Fe3Ir5 (Cmmm, orthorhombic), (221) facet, slab: large
functional: learned potential, on a structure that it relaxed and DFT didn't
E_ads(H) from an ML potential on its own relaxed geometry without DFT relaxation: -0.60 eV
ML-potential ΔE_ads(CO) on the ML-relaxed, not DFT-relaxed, structure: -2.026 eV
MLIP adsorption energy of H relative to that of CO (MLIP-relaxed structure, no DFT relaxation): 1.43 eV

HfNiAl (P-62m), (0001) surface, slab: large
functional: r2SCAN meta-GGA
fluorine adsorption energy calculated with the r²SCAN functional: -2.794 eV

NiPdAl2 (P4/mmm, tetragonal)
functional: r2SCAN meta-GGA
mean E_vac for a set of vacancies: 1.03 eV

YRhCd2 (Cmcm, orthorhombic), (010) facet
functional: RPBE
DFT (RPBE) adsorption energy for N*: -0.38 eV

ErPdPb (P-62m, hexagonal)
functional: r2SCAN meta-GGA
mass density: 12.06 g/cc
ΔE vs. competing phases: -36 meV/atom
DOS at the Fermi level: 0.29 per eV per atom

Li3Ag3Sn2 (R3m), (0001) surface
functional: r2SCAN meta-GGA
surface formation energy: 0.57 J m-2

MnPd4Al3 (R-3m, rhombohedral)
functional: r2SCAN meta-GGA
enthalpy of formation: -0.81 eV/atom

ScTaO4 (C2/c), (010) surface, atoms: as cut, against: SiC
functional: band alignment (HSE06, as a correction to r²SCAN)
HSE06 conduction band offset relative to cubic SiC: 0.97 eV
HSE06 hole injection barrier from cubic SiC: 2.23 eV
limiting injection barrier from cubic SiC (HSE06): 0.97 eV

DyTaC2 (R-3m, rhombohedral)
functional: r2SCAN meta-GGA
bulk elastic modulus: 225 GPa

CrTiTe4 (C2/m)
functional: r²SCAN+rVV10
mass density: 6.27 g/cc
ΔE vs. competing phases: 14 meV/atom
crystal binding energy relative to isolated atoms: 3.68 eV/atom
DOS at the Fermi level: 0.35 per eV per atom

RuNb8Mo3O32 (P1, triclinic)
functional: r2SCAN meta-GGA
remark: the magnetic order is undecided
magnetic moment: 0.00 μB per atom

CsMoO2F3 (Imma), (011) surface
functional: r²SCAN+rVV10
surface formation energy: 0.20 J m-2

Mn3Au11 (C2/m, monoclinic)
functional: r2SCAN meta-GGA
mean atomic volume: 17.0 A^3/atom

Pd2HfGa (P6_3/mmc, hexagonal), (10-12) facet
functional: r2SCAN meta-GGA
E_vac − EF: 4.09 eV

Pb3(BO3)2 (C2/m, monoclinic)
functional: HSE06 hybrid DFT
calculated Eg^dir: 3.90 eV

Ti4Ta2Nb5 (P-1, triclinic), (131) facet
functional: r2SCAN meta-GGA
surface formation energy: 2.18 J m-2

bcc Co, (110) facet
functional: RPBE
E_vac − EF: 4.74 eV
experiment: Co (P63/mmc): work function = 5 eV (UPS)

ZrGa8C7 (R-3m, rhombohedral), (0001) facet
functional: RPBE
DFT (RPBE) adsorption energy for H*: 0.32 eV

Sr2Al2SiO7 (P21)
functional: r²SCAN+rVV10
mean atomic volume: 13.4 A^3/atom

monoclinic ZnAs2, (100) facet
functional: RPBE
remark: relaxed again to a volume 9% larger than its try's
DFT (RPBE) adsorption energy for H*: 1.04 eV

Pd2SnTe (P-6m2, hexagonal), (11-22) facet
functional: r²SCAN+rVV10
surface formation energy: 1.00 J m-2

CaNb3O6 (Immm, orthorhombic)
functional: r2SCAN meta-GGA
enthalpy of formation: -2.89 eV/atom

Ag2HgGeSe2S2 (C2, monoclinic)
functional: a fit to the RPA's screening (on r²SCAN's bands)
inverse screening radius: 1.21 Å⁻¹

Sc8C5 (C2/m), (31-2) surface
functional: r²SCAN+rVV10
E_vac − EF: 3.14 eV